formula  symmetry  case  method  remark  result  measured
Hg2ZnTe3  Imm2  -1.5% uniaxial strain along [100]  DFT-PBE  -  longest Te bond length in the first coordination shell 2.874 Å; mean strain normal to the load axis 0.454 %  -
In2AlN3  P-3m1  at 2 GPa  DFT-r2SCAN  -  mean atomic volume 11.1 A^3/atom  -
Ga2InBi3  P-3m1  -  PBE+SOC  -  DOS near E_F (about ±0.2 eV) 0.508 states/eV per atom  -
In5PAs4  I-4m2  +3% uniaxial strain along [110]  DFT-r2SCAN  -  E_strained − E_unstrained 4.272 meV/atom; uniaxial stress (tension positive) 1.698 GPa  -
Sn3GeO8  Immm  -  HSE06@PBE  -  calculated bandgap 2.34 eV  -
anatase-type tin dioxide  I41/amd  -  PW91  -  Voigt–Reuss–Hill shear modulus 40.03 GPa; Young's modulus (Voigt–Reuss–Hill average) 108.4 GPa; second-order elastic constant C11 241.6 GPa; second-order elastic constant C12 53.35 GPa; second-order elastic constant C13 92.71 GPa  SnO2 (P42/mnm): shear modulus = 101.7 GPa, Young's modulus = 233 GPa
BaSr2Ti2SnO9  P3m1  +3% biaxial strain in the (11-20) plane, other dimensions held  PET-OMat-S (machine-learned potential)  -  E_strained − E_unstrained 19.16 meV/atom; average in-plane normal stress (+ tensile, − compressive) 6.888 GPa  -
Sr2HfZrO6  I4/m  -  DFT-r2SCAN  doubtful: it includes the strain energy of another functional's geometry  heat of formation -3.69 eV/atom  -
ZrSi3C4  R3m  -  DFT (LDA)  doubtful: it includes the strain energy of another functional's geometry  heat of formation -0.09 eV/atom  -
Sr2ScBiO6  P4/mmm  -  SevenNet-l3i5+D3(BJ) (machine-learned potential)  -  minimum optical phonon frequency ω_min at the Γ point (imaginary modes negative) -74.01 1/cm  -
wurtzite AlAs  P63mc  -  DFT (LDA)  -  mean atomic volume 22.3 A^3/atom  AlAs (F-43m): volume = 22.67 Å³/atom (diffraction)
Bi2O3  P-4b2  -  DFT-PBEsol  -  mean atomic volume 18.3 A^3/atom  volume = 16.86 Å³/atom (diffraction)
ScBiAl2O6  R3  -0.8% uniaxial strain along [1-100]  PET-MAD-S 1.6+D3(BJ) (machine-learned potential)  -  mean atomic volume 10.2 A^3/atom  -
InScAl2O6  I-42m  -  DFT-PBEsol  -  minimum optical phonon frequency ω_min at the Γ point (imaginary modes negative) -287.6 1/cm  -
ZnS  P63mc  -1% biaxial strain in the (0001) plane  DFT-PBEsol  -  unit-cell edge length a 3.751 Å; c lattice constant 49.85 Å; density ρ 4.263 g/cm^3; mean nearest-neighbour distance 2.308 Å; minimum distance from S to its nearest neighbors 2.308 Å; longest S bond length in the first coordination shell 2.320 Å  unstrained ZnS (16-layer polytype, P63mc): a = 3.82, c = 50.08 Å (diffraction); unstrained ZnS (hexagonal, P63mc): density = 3980 kg/m³ (298 K)
Li3TmV4O12  P1  -  PBE+U  -  mean atomic volume 10.0 A^3/atom  -
In4GaP5  I-4m2  -  DFT (LDA)  -  heat of formation -0.24 eV/atom  -
NbGe2 (niobium digermanide)  I4/mmm  started as MoSi2 type  SCAN  doubtful: it includes the strain energy of another functional's geometry  heat of formation -0.34 eV/atom  NbGe2 (hexagonal, P6222): formation enthalpy = -87.1 kJ/mol (298 K, derived from disproportionation temperature and thermodynamic data)
ScIn2GaO6  R3  +2% biaxial strain in the (0001) plane  MACE-MPA-0 (machine-learned potential)  -  E_strained − E_unstrained 9.551 meV/atom; average in-plane normal stress (+ tensile, − compressive) 6.253 GPa  -
CuGaSTe  I212121  -  DFT-PBE  -  calculated direct band gap 0.205 eV  -
413 MAX phase Ti4AlN3  -  +1% biaxial strain in the (0001) plane  PET-MAD-S 1.6 (machine-learned potential)  -  E_strained − E_unstrained 2.675 meV/atom; average in-plane normal stress (+ tensile, − compressive) 3.746 GPa  -
SrO2 (strontium peroxide)  I4/mmm  at 4 GPa  rev-vdW-DF2  -  mean atomic volume 13.5 A^3/atom  SrO2 (I4/mmm) at ambient pressure: volume = 13.76 Å³/atom (diffraction)
Au (gold)  -  -  rSCAN  -  second-order elastic constant C44 29.95 GPa; isotropic Poisson ratio (VRH) 0.436; polycrystalline P-wave velocity 3.137 km s⁻¹; polycrystalline shear wave velocity 1.059 km s⁻¹; Debye temperature (elastic) 138.0 K  C44 = 42 GPa (fcc), Poisson's ratio = 0.42 (hard drawn), longitudinal speed of sound = 3240 m/s (293 K, hard drawn), transverse speed of sound = 1190 m/s (fcc), Debye temperature = 178 K (fcc, 298 K, calorimetric)
TiGeO4  Cmmm  -  DFT-PBE  -  heat of formation -2.30 eV/atom  -